- rhombohedral La2ScAlO6 (space group #148): hybrid DFT (HSE06) computed min. direct gap 6.055 eV
- monoclinic MgCd2SeSTe (space group #8), +2% equibiaxial strain in (001): hybrid DFT (HSE06) longest center-to-vertex distance in the Mg coordination polyhedron 2.780 Å, strain along the (001) plane normal -2.375 %
- CaV2O6 (space group C2/m), -4.5% biaxial strain in the (001) plane, other dimensions held: DFT-PBEsol (remark: without LO-TO splitting) highest-frequency Γ mode without LO–TO splitting 999 cm-1 [measured: unstrained CaV2O6 (C2/m): highest zone-centre phonon 958 cm⁻¹ (powder, Raman spectroscopy)]
- half-Heusler ScAuSn (space group #216), at 4 GPa: HSEsol computed min. direct gap 1.826 eV